Computed values

crystal, symmetry, case, method, remark, calculated energy band gap [eV], lab value
Al3P2As, P3m1, -, PBE, -, 1.37, -
Sr4CuCoN4, C2/m, ε_biax = -0.5% in the (001) plane, PBEsol, doubtful: the gap is so narrow that the bands may be crossed or inverted, 0.04, -
BiAlSb2Te6, R3m, -, r2SCAN+D4, -, 0.00, -
CrHf4NbN6, P-3m1, "uniaxial [0001] strain of +2.4%, laterally clamped", HSEsol, -, 0.00, -
cubic CuRh2O4, -, -, PW91+U, -, 0.00, -
Ge4N4OS, Cm, -, r²SCAN, -, 3.23, -
TiIrO4, I-4m2, +1% strain applied along the [110] axis, PBE, -, 0.00, -
In6PtGe2O9, Fm-3m, ε_biax = +1.5% in the (001) plane, HSE06@PBE, -, 2.15, -
In2ClI, Amm2, +0.75% strain applied along the [010] axis, HSE06@PBE, -, 1.33, -
W2Si3C5, P3m1, -, PBE, -, 0.00, -
columbite TiO2, -, -, LDA, -, 2.60, "TiO2 (Pbcn): optical gap = 3.18 eV (nanostructure, roughly, taken as an indirect gap, at an unstated temperature, by EELS and diffuse reflectance, on a nanocrystalline powder)"
LiYPCl, R3m, ε_biax = +0.75% in the (0001) plane, AM05, -, 1.90, -
In4BAs2Sb3, Cm, -, PBE+D3(BJ), doubtful: so small a gap may close between the k-points, 0.02, -
ZrTiO4, C2/m, ε_biax = +1.5% in the (010) plane, HSE03, -, 4.77, "unstrained ZrTiO4 (alloy, Pbcn): band gap = 3.65 eV (diffuse reflectance at room temperature)"
1T-IrTe2, -, ε_biax = +0.75% in the (11-20) plane, r²SCAN, -, 0.00, "unstrained IrTe2 (C2/m): band gap = 0 eV (a metal, no gap)"
CuAuZn2Ge2, R3m, -3% strain applied along the [0001] axis, WC, -, 0.00, -